Computed values

formula & space group & case & expt. & functional & remark & result \\
\hline
SnGe3Se3Te & P4/mmm & - & - & MACE-MPA-0 (machine-learned potential) & - & bulk modulus B_0 55 GPa \\
tetragonal ZnSn₂HgS₄ & P4/nmm & - & - & DFT-r2SCAN & doubtful: it includes the strain energy of another functional's geometry & ΔE_f -0.21 eV/atom \\
cubic GaSb & - & +2% [111] uniaxial strain & unstrained GaSb (zinc blende, F-43m): highest zone-centre phonon 225.6 cm⁻¹ (Raman scattering) & DFT-PBE & without LO-TO splitting & highest Γ-point phonon frequency 210 cm^-1 \\
Ti2SnMoS8 & C2/m & - & - & DFT-r2SCAN & - & density of states N(E) averaged over approximately E_F ± 0.4 eV 0.381 states/eV per atom \\